Formula, Space group, Case, Functional, Result, measured
CaSe3Sr2, P-3m1, -, GGA-PBEsol, mean atomic volume 28.3 Å³/atom, -
VZr2S6, P-31m, -, rVV10, mean atomic volume 21.3 Å³/atom, -
1T-HfS2, P-3m1, -, TASK, calculated band gap 1.87 eV, band gap 1.96 eV
Al3N2As, I-4m2, -, DFT-LDA, D(E) averaged from about 0.2 eV below to about 0.2 eV above EF 0.121 states/eV per atom, -
1T-TaTe2, P-3m1, -, vdW-DF-C09, calculated band gap 0.00 eV, "TaTe2 (C2/m): band gap 0 eV (metallic, no gap)"
Al4Ni5Si, P4/mmm, -, r2SCAN meta-GGA, frequency of the lowest Γ-point optical mode (negative values denote imaginary frequencies) 96.44 cm⁻¹, -
KNa2O3PS, Cm, biaxially strained by -1% in the (001) plane, DD-RSH-CAM, calculated band gap 7.53 eV, -
monteponite (CdO), -, -, r²SCAN+D3(BJ), mean atomic volume 12.9 Å³/atom, volume 12.94 Å³/atom (diffraction)